AgGa5S4Se4 (P-42m)
functional: DFT (PBEsol)
elastic-constant Debye temperature TD: 241.7 K

In4NSb3 (Pmm2)
functional: DFT (r2SCAN)
electronic DOS in a window of about ±0.2 eV centered on the Fermi energy: 0.102 states/eV per atom

V2MoTe6 (C2/m), -2.25% [010] uniaxial strain
functional: rVV10
remark: without LO-TO splitting
ω_max(Γ): 302 cm^-1

MgOF (C2/m)
functional: RPA@r²SCAN
formation energy per atom: -2.79 eV/atom

SrZnO2 (Pnma), 12 GPa
functional: r²SCAN+D3(BJ)
cell volume per atom: 12.1 Å³/atom
observed: SrZnO2 (Pnma) at ambient pressure: volume = 13.90 Å³/atom (diffraction)

CuGaAl (P4/nmm)
functional: TPSS
electronic DOS in a window of about ±0.2 eV centered on the Fermi energy: 0.282 states/eV per atom
ΔE (vs. F-43m phase): 5.72 meV/atom

WTi2SiC4 (P3m1)
functional: TM
formation energy per atom: 0.06 eV/atom

SrPtAs (P63/mmc)
functional: DFT (PBEsol)
(ρλ)_c: 71.89 10⁻¹⁶ Ω m²

SrCo2Al3 (P6/mmm)
functional: DFT (PBEsol)
remark: without LO-TO splitting
ω_max(Γ): 404 cm^-1

Ba2ZrTiO6 (Fm-3m)
functional: LC-ωPBE
computed minimum direct band gap: 9.213 eV

PdBi2 (Pa-3)
functional: DFT (PBEsol)
cell volume per atom: 25.2 Å³/atom
observed: PdBi2 (I4/mmm): volume = 24.46 Å³/atom (diffraction)

Ga5N2As3 (R3m), 6 GPa
functional: DFT (r2SCAN)
change in cell volume: -5.610 %

In2Ga2AsSb2P (Pm)
functional: SOGGA
cell volume per atom: 27.2 Å³/atom

Zr6Ti4CuAg (I4/mmm)
functional: SCAN
remark: doubtful: it includes the strain energy of another functional's geometry
formation energy per atom: -0.02 eV/atom

MgYAuGa (F-43m), +1% [110] uniaxial strain
functional: hybrid DFT (HSE06)
strain energy Es: 0.526 meV/atom
stress along the uniaxial loading direction (positive for tension): 0.825 GPa

ScBiS (P4/nmm)
functional: hybrid DFT (HSE06)
remark: doubtful
lowest zone-centre optic mode frequency (negative when imaginary): -115.3 cm^-1